Simulation summary

compound  symmetry  system  theory  remark  result  lab value
Co2FeGa  Fm-3m  -  r2SCAN  -  elastic constant C12 161.6 GPa; elastic constant C44 152.4 GPa; largest spin moment on one atom 2.960 μB; Poisson's ratio (Hill average) 0.278; longitudinal speed of sound in a polycrystal 6.208 km/s; transverse speed of sound in a polycrystal 3.442 km/s  -
Ag2Fe3Ge  R-3m, rhombohedral  -  r2SCAN  not the ground state  computed band gap 0.0 eV  -
3R-NbS2  -  -  rVV10  -  elastic constant C13 11.80 GPa; elastic constant C33 52.49 GPa; elastic constant C44 8.58 GPa; Poisson's ratio (Hill average) 0.292  -
MgY2Zn2Cd2  P-1, triclinic  P-1 configuration, 29% heteroatomic pairs  r2SCAN  -  computed band gap 0.0 eV  -
HgPbZn2S3Se  Cm, monoclinic  -  r2SCAN  -  computed smallest direct gap 1.557 eV  -
MoSi4C5  R3m  -1% biaxial strain in the (0001) plane  LDA  -  density of states within about 0.2 eV of the Fermi level 0.147 states/eV per atom  -
Ca2Nb2O7  C2/m  +1% biaxial strain in the (001) plane  r2SCAN  -  energy relative to the unstrained cell 1.082 meV/atom; mean in-plane stress, positive in tension 1.156 GPa  -
Ta3O8  Pmma, orthorhombic  uniaxial strain ε = -1.5% along [010]  LDA  -  density of states within about 0.4 eV of the Fermi level 0.386 states/eV per atom  -
Ag6Cu  R-3  -  MACE-MPA-0 (machine-learned potential)  -  formation energy 0.0 eV per atom  -
Ti2TaSiGe5  C2, monoclinic  -  PET-OMAD-S (machine-learned potential)  -  formation energy -0.5 eV per atom  -
CO2  Pbcn, orthorhombic  pressurized to 4 GPa  LDA  -  volume 10 Å³ per atom  CO2 (Pa-3) at ambient pressure: volume 14.82 Å³/atom (150 K, diffraction)
CuCo5  Cmmm, orthorhombic  -  HSE06  -  net magnetic moment 1.6 μB per atom  -
NbSnPt2S8  P2/m, monoclinic  -  rVV10  -  density of states within about 0.4 eV of the Fermi level 0.243 states/eV per atom; shear modulus (Hill average) 28.16 GPa; Young's modulus (Hill average) 70.03 GPa; Poisson's ratio (Hill average) 0.243  -
SiO2  C2/m  -  SOGGA  -  hole mass (harmonic mean over directions) 1.787 m_e; shear modulus (Hill average) 153.0 GPa; Young's modulus (Hill average) 378.9 GPa; Poisson's ratio (Hill average) 0.238; longitudinal speed of sound in a polycrystal 10.48 km/s  SiO2 (P3121): shear modulus 44.3 GPa (295 K, Voigt-Reuss-Hill average of measured elastic constants); SiO2 (amorphous): longitudinal speed of sound 5968 m/s, or 5.968 km/s (293 K, fused silica); SiO2 (amorphous, vitreous): Young's modulus 73 GPa (298 K), Poisson's ratio 0.17 (298 K)
Ni2In-type SrF2  -  pressurized to 12 GPa  mBJ  -  onset of strong absorption (10 per μm) 9.631 eV; reflectance at 589 nm 4.188 %; refractive index at 589 nm 1.515; extinction coefficient at 589 nm 0.000; refractive index at 193 nm 1.596; extinction coefficient at 193 nm 0.000  SrF2 (Fm-3m) at ambient pressure: refractive index 1.435 (powder, at 589 nm, grain immersion in white light)
MoRuCo  P63/mmc, hexagonal  -  r2SCAN  doubtful: the average over energy may be far from the value at the Fermi level itself, and can even change the other way  density of states within about 0.2 eV of the Fermi level 0.601 states/eV per atom  -